At the PET-OMat-S (machine-learned potential) level, Mg2CdPb (space group F-43m) shows an average volume per atom of 25.2 Å³/atom.

According to GGA-PBEsol, BaBeTe2 (space group P3m1) has an average volume per atom of 35.1 Å³/atom.

At the SevenNet-l3i5 (machine-learned potential) level, ilmenite lithium metaniobate shows an average volume per atom of 11.7 Å³/atom. As measured, it has a volume of 11.26 Å³/atom (diffraction).

At the r2SCAN+D3(BJ) level, Ba2SnO4 (space group Pnma) (at 6 GPa) shows an average volume per atom of 17.1 Å³/atom. Experimentally, Ba2SnO4 (I4/mmm) at ambient pressure has a volume of 16.17 Å³/atom (diffraction).

At the r2SCAN+rVV10 level, SnPbZr2O6 (space group Pmm2) shows an average volume per atom of 14.4 Å³/atom.

According to GGA-PBEsol, Co2TiAl4 (space group Cm) has an average volume per atom of 13.3 Å³/atom.

According to GGA-PBE, La5YO9 (space group P3m1) has an average volume per atom of 16.1 Å³/atom.

According to GGA-PBEsol, LaCa (space group P4/mmm) has an average volume per atom of 37.1 Å³/atom.

At the SevenNet-l3i5 (machine-learned potential) level, TiCoAl2 (space group P3m1) (remark: doubtful: it relaxed to a cell whose proportions differ from the given one's by over 8%) shows an average volume per atom of 14.9 Å³/atom.

According to GGA-PBE, Ni3Sn4 (space group C2/m) (under an applied pressure of 3 GPa) has an average volume per atom of 17.8 Å³/atom. When Ni3Sn4 (C2/m) at ambient pressure is measured, the volume is 17.86 Å³/atom (diffraction).

At the GGA-PBEsol level, WTiSi2 (space group Imm2) ([001] axis strained uniaxially by +1%) shows an average volume per atom of 14.5 Å³/atom.

At the PET-MAD-S 1.6 (machine-learned potential) level, ordered K0.5Li0.5NbO3 (space group C2) shows an average volume per atom of 13.8 Å³/atom.

At the EAM (force field) level, Fe5Co2 (space group Fmmm) (+0.8% (001) biaxial strain) shows an average volume per atom of 11.6 Å³/atom.

At the LDA level, MoN (space group P63/mmc) shows an average volume per atom of 9.6 Å³/atom. Experimentally, MoN (P63mc) has a volume of 10.01 Å³/atom (diffraction).

According to PBE+D3(BJ), Ga2SSe2 (space group P3m1) (under an applied pressure of 3 GPa) has an average volume per atom of 19.6 Å³/atom.

At the GGA-PBEsol level, titanium(IV) oxide (space group Fd-3m) shows an average volume per atom of 24.1 Å³/atom. When TiO2 (P42/mnm) is measured, the volume is 10.41 Å³/atom (diffraction).

According to PET-OMat-S+D3(BJ) (machine-learned potential), Na5LiS6 (space group Amm2) (under an applied pressure of 2 GPa) has an average volume per atom of 19.3 Å³/atom.

According to MACE-MPA-0 (machine-learned potential), ordered Hf0.75Zr0.25N (space group Cmmm) (-0.75% (001) biaxial strain) has an average volume per atom of 11.7 Å³/atom.

At the PBE+U level, Cr3Te2O10 (space group P-1) shows an average volume per atom of 11.8 Å³/atom.

According to r²SCAN, ordered W0.5Mo0.5O3 (space group P21) has an average volume per atom of 13.7 Å³/atom.

According to GGA-PBE, rubidium ozonide (space group I4/mcm) has an average volume per atom of 20.0 Å³/atom.

At the GGA-PBEsol level, NbSiC2 (space group Pm) (+1.2% biaxial strain in the (001) plane) shows an average volume per atom of 12.0 Å³/atom.

At the GGA-PBE level, ordered PbHf0.5Ti0.5O3 (space group P4/mmm) (under an applied pressure of 8 GPa) shows an average volume per atom of 13.0 Å³/atom.

At the LDA level, elemental antimony (space group I41/amd) shows an average volume per atom of 27.8 Å³/atom. As measured, Sb (R-3m) has a volume of 29.99 Å³/atom (78 K, diffraction).

At the GGA-PBE level, cobalt monoaluminide (space group P-6m2) shows an average volume per atom of 12.3 Å³/atom.

At the MACE-MPA-0 (machine-learned potential) level, YTiGe (space group P4/nmm) (+2.4% (001) biaxial strain) shows an average volume per atom of 21.6 Å³/atom. Measurements on unstrained YTiGe (P4/nmm) find a volume of 20.85 Å³/atom (diffraction).

According to MACE-MPA-0 (machine-learned potential), ZrSiCSn (space group Pmn21) has an average volume per atom of 16.8 Å³/atom.

According to PET-MAD-S 1.6 (machine-learned potential), CoNiB2 (space group Amm2) (+3% (001) biaxial strain) has an average volume per atom of 8.0 Å³/atom.

At the PET-OMat-S (machine-learned potential) level, PtPdNi2Si4 (space group Pm) (-3.6% biaxial strain in the (010) plane) shows an average volume per atom of 13.4 Å³/atom.

At the Stillinger-Weber (force field) level, ordered Cd0.25Zn0.75Se0.125S0.625Te0.25 (space group Cmm2) (-1% (001) biaxial strain) shows an average volume per atom of 23.4 Å³/atom.

At the LDA level, AgIn (space group P-6m2) ([11-20] axis strained uniaxially by -1%) shows an average volume per atom of 19.3 Å³/atom.

At the r²SCAN level, Pb3HfTi2O9 (space group Cm) shows an average volume per atom of 13.3 Å³/atom.